DFT results

Calculations on Bi4S3Te3 (C2/m) with rVV10 yield a formation energy per atom of -0.31 eV atom⁻¹.
With PET-OMat-S (machine-learned potential), we obtain for HfTiMo2Si4 (Pm) a polycrystalline shear modulus in the Voigt-Reuss-Hill approximation of 90.86 GPa and an E_Hill of 231.6 GPa.
Calculations on ordered HgS0.6Se0.4 (R-3m) (in the Pb5S3Se2 lattice) with DFT-PBEsol yield a mean nearest-neighbor separation of 2.889 Å and a ⟨d⟩ from the Hg site to its 6 NNs of 2.997 Å.
With DFT-PBEsol, we obtain for ordered GeSe0.25S0.75 (Pm) an electron effective mass of 0.25 m_0.
With LAK, we obtain for ordered Si0.5Ge0.5 (P6_3/mmc) (remark: doubtful: it includes the strain energy of another functional's geometry) an energy relative to wurtzite of 570.6 meV/atom.
With DFT (LDA), we obtain for a sheet of W2S3Se (remark: doubtful) an electron effective mass of 0.40 m_0.
With DFT-PBEsol, we obtain for Fe3TlTe3 (P63/m) (-1% uniaxial strain along [0001]) a magnetic moment of 0.87 μB per atom.
With DFT-PBE, we obtain for barium magnesium fluoride (BaMgF4) (R-3m) an atomic volume of 15.5 Å³ per atom. In experiments on BaMgF4 (Cmc21), the volume is 14.43 Å³/atom (10 K, diffraction).
With HSE06@PBE, we obtain for InAlO3 (R3c) (+0.5% isotropic strain within the (11-20) plane) a calculated electronic band gap of 4.01 eV.
With PET-MAD-S 1.6+D3(BJ) (machine-learned potential), we obtain for YCuTe2 (P3m1) (+1.2% biaxial strain in the (10-10) plane) a strain-induced change in total energy of 2.329 meV/atom and a mean in-plane stress (negative in compression) of 1.126 GPa.
Calculations on Pd3Ni5Si8 (Pm) (-3% biaxial strain in the (010) plane) with MACE-MPA-0 (machine-learned potential) yield an atomic volume of 13.0 Å³ per atom.
With rigid-ion Morse (force field), we obtain for Si2GeO6 (C222) (+1% biaxial strain in the (010) plane) an atomic volume of 15.0 Å³ per atom.
With DFT-PBE, we obtain for La2MoFeSn2 (P-4m2) an atomic volume of 25.6 Å³ per atom.
With PBE+U, we obtain for Li2NiV2O7 (P2_1) an atomic volume of 15.8 Å³ per atom.
With r²SCAN+rVV10, we obtain for MoCu5 (R-3c) an atomic volume of 12.2 Å³ per atom.
With DFT (LDA), we obtain for ordered W0.5Mo0.5O3 (Imma) (+0.5% isotropic strain within the (100) plane) an atomic volume of 13.7 Å³ per atom.